| crystal | space group | system | lab value | functional | remark | result |
|---|---|---|---|---|---|---|
| ordered LaIn0.5Ga0.5O3 | #148 | - | - | r²SCAN+D3(BJ) | - | static dielectric constant 39 |
| In3Te4 | R-3m | +0.75% uniaxial strain along [1-100] | - | DFT (LDA) | - | volume 30 Å³/atom |
| ordered Ba0.5Sr1.5MgAsP | #8 | - | - | PET-OMAD-S (machine-learned potential) | - | formation energy -1.0 eV/atom |
| CuPt-ordered InAlP2 | R3m | -1% biaxial strain in the (0001) plane | - | DFT-PBEsol | without LO-TO splitting | highest zone-center phonon 421 cm-1 |
| Au2HgSiS3Te | #8 | - | - | r²SCAN+rVV10 | - | theoretical smallest direct gap 0.436 eV |
| SnZrSiGeO7 | #1 | - | - | r²SCAN+rVV10 | doubtful: it includes the strain energy of another functional's geometry | formation energy -2.6 eV/atom |
| ordered LaAuZn2In0.5Ga0.5 | #21 | - | - | DFT-PBEsol | - | formation energy -0.5 eV/atom |
| VW2NbSi8 | #123 | - | - | PET-OMat-S (machine-learned potential) | - | elastic constant C44 168.8 GPa; Poisson's ratio (Hill average) 0.203; longitudinal speed of sound in a polycrystal 7.113 km/s; transverse speed of sound in a polycrystal 4.344 km/s; elastic Debye temperature 596.1 K |
| half-Heusler TiPtGe | - | +1.5% biaxial strain in the (110) plane | - | N12-SX | - | theoretical smallest direct gap 2.473 eV |
| tungstenite (tungsten disulfide) | #194 | +4.5% shear strain between [0001] and [1-100] | unstrained WS2 (P63/mmc): highest zone-centre phonon = 438.3 cm⁻¹ (powder, 300 K, infrared reflectance) | r²SCAN+D3(BJ) | without LO-TO splitting | highest zone-center phonon 445 cm-1 |
| ordered Mg0.75Zn0.25Se0.5Te0.5 | #160 | on the lattice of Cd3ZnSe2Te2 | - | DFT-PBEsol | without LO-TO splitting | highest zone-center phonon 297 cm-1 |
| CuAuIn2S4 | #82 | - | - | DFT-PBEsol | without LO-TO splitting | highest zone-center phonon 316 cm-1 |
| Ca2ScIO6 | #146 | - | - | DFT-HSE06 | - | volume 13 Å³/atom |
| In7P2As2Sb3 | #160 | -2.4% uniaxial strain along [0001] | - | DFT-r2SCAN | - | lattice constant a 4.441 Å; lattice constant c 74.04 Å; density 5.439 g/cm³; mean distance to the nearest neighbour 2.641 Å; shortest distance from P to its first shell of neighbours 2.537 Å; longest distance from P to its first shell of neighbours 2.655 Å |
| ZrNbSn | I4/mmm | +1% biaxial strain in the (110) plane | - | DFT-r2SCAN | - | strain normal to the (110) plane -0.373 % |
| ZrPd3Au2 | Cmmm | +2% biaxial strain in the (001) plane | - | MACE-MPA-0 (machine-learned potential) | - | energy relative to the unstrained cell 6.591 meV/atom; mean in-plane stress, positive in tension 2.948 GPa |
| ordered FeAl0.5Ga0.5Ge | #99 | - | - | DFT-PBEsol | - | volume 14 Å³/atom |
| ScCu2Si2 | #139 | - | - | DFT (LDA) | - | density of states within about 0.2 eV of the Fermi level 0.225 states/eV per atom |
| Zr2AuGa | #25 | - | - | PET-OMat-S (machine-learned potential) | without LO-TO splitting | highest zone-center phonon 205 cm-1 |
| Co2PdPt5 | #139 | +1.2% uniaxial strain along [001] | - | MS0 | - | density of states within about 0.2 eV of the Fermi level 1.448 states/eV per atom; spin polarisation near the Fermi level -54.81 %; largest spin moment on one atom 2.267 μB |
| Mg2ZrN2 | #164 | -3% uniaxial strain along [0001], other dimensions held | - | DFT-HSE06 | - | density of states within about 0.2 eV of the Fermi level 0.163 states/eV per atom; energy relative to the unstrained cell 9.684 meV/atom; uniaxial stress, positive in tension -7.733 GPa |
| TiMo2Sb | #131 | - | - | DFT-PBEsol | - | bulk modulus 206 GPa |
| ordered Sn0.2Ge0.8Se0.8Te0.2 | #160 | +1.5% biaxial strain in the (0001) plane, other dimensions held | - | SevenNet-l3i5 (machine-learned potential) | - | lowest optical phonon at the zone centre (negative if imaginary) 23.70 cm⁻¹ |
| MgP4O8 | #2 | - | - | DFT-r2SCAN | doubtful | hole mass (harmonic mean over directions) 1.878 m_e |